Calculated properties

When a Mo dopant on a vanadium site in Na₃O₄V [I4̄2m] (1 out of 4) is calculated with vdW-DF-cx, the net spin magnetic moment per cell is 1 μB and the maximum spin magnetic moment on a single atom is 0.585 μB.

When N₂NbTa [Cmc2₁] is calculated with PBEsol, the shear modulus (VRH average) is 243.2 GPa, the isotropic Young's modulus in the Voigt–Reuss–Hill (VRH) scheme is 592.4 GPa, the ν_VRH is 0.218, the longitudinal acoustic velocity (polycrystalline average) is 7.569 km s⁻¹, the polycrystalline shear wave velocity is 4.545 km s⁻¹ and the elastic-constant Debye temperature TD is 680.4 K.

When GeSiTaZr [Pmmm] is calculated with r2SCAN, the theoretical bandgap energy is 0.0 eV.

We ran PBEsol on TaW₂(010) [Fmmm] (11.5 Å thin film) (remark: doubtful: it includes the strain energy of another functional's geometry) and found that its surface energy σ is 3.3 J/m².

When Mo₃ReS₈ [Pmm2] is calculated with LDA, the DOS within ~0.4 eV of EF is 0.239 states/eV per atom.

We ran PBEsol on AlGa(100) [Cmmm] (6.1 Å thin film) and found that its surface energy σ is 0.8 J/m².

When CaSi₂Zn₂ [Imm2] is calculated with PBE, the DOS within ~0.4 eV of EF is 0.241 states/eV per atom.

When AuBiCuSn [P3m1] is calculated with PBE, the DOS within ~0.4 eV of EF is 0.389 states/eV per atom.

When a film, in (112̄0) orientation, of Zr (approximately 8 Å thick, with Nb on the outermost Zr sites) is calculated with WC, the DOS within ~0.2 eV of EF is 1.394 states/eV per atom.

When In4AlP5 [R3m] is calculated with PBE+D4, the bulk modulus is 69 GPa.

When a neutral vanadium vacancy in O₁₀SbTaV₂ [P4] (supercell of 28 atoms) is calculated with PBE, the net spin magnetic moment per cell is 5 μB and the maximum spin magnetic moment on a single atom is 0.793 μB.

When N₅Nb₂Ta₂Ti(100) [C2/m] (10.4 Å thin film) is calculated with PBEsol, the electron work function is 3.4 eV.

We ran PBE on GeSi₃(100) [Fmm2] (5.8 Å layer with hydrogen surface passivation) and found that its ionization energy is 5.1 eV.

We ran LDA on Ge₂SSe(010) [Cm] (9.6 Å thin film) and found that its ionization energy is 5.1 eV. When Ge2SSe (alloy, Pnma) is measured, the ionisation energy is 5.6 eV (XPS).

When a neutral O vacancy (site 3 of 4) in O₃SiZn [Imm2] (supercell of 30 atoms) is calculated with PBEsol, the mean outward displacement of first-shell atoms from the defect site is -0.059 angstrom and the largest host-atom relaxation distance is 0.073 angstrom.

We ran PBE on SnGeSi2O8 [Pm] and found that its hole eff. mass (directional harmonic avg.) is 1.394 m_0.

We ran PBEsol on rock-salt OZn(110) [Fm3̄m] (6.0 Å thin film) and found that its average nearest-neighbor distance is 2.007 angstrom, its slab thickness between the outermost nuclei is 4.439 angstrom and its separation of the closest pair of atoms is 2.003 angstrom.

When CuAu-ordered GaInP₂ [P4̄m2] is calculated with r2SCANh, the theoretical largest energy gap near the Fermi level is 1.933 eV and the theoretical HOMO-LUMO energy gap ΔEHL is 1.933 eV. Measurements on GaInP2 (phase not stated) find a band gap of 1.86 eV (lattice-matched to GaAs; varies with ordering).

We ran PET-MAD-S 1.6 (machine-learned potential) on Al₂B₃P₅ [Cm] and found that its formation energy per atom is -0.4 eV/atom.

We ran PBEsol on B substituting for C (site 2 of 3) in Ti8C5 [R-3m] (1 in 10) and found that its DOS within ~0.4 eV of EF is 0.530 states/eV per atom.

When W(110) (11.2 Å thin film) is calculated with PBEsol, the DOS within ~0.2 eV of EF is 0.704 states/eV per atom.

When C₂NbTa(112̄0) [R3̄m] (6.3 Å thin film) is calculated with MACE-MPA-0 (machine-learned potential), the surface energy σ is 2.7 J/m².

When AlN₂W [P3m1] is calculated with PBEsol, the bulk modulus is 255 GPa.

We ran PBE on the (010) surface of Sn3Te2 [P21/m] (4.0 Å film) and found that its ionization energy is 4.6 eV.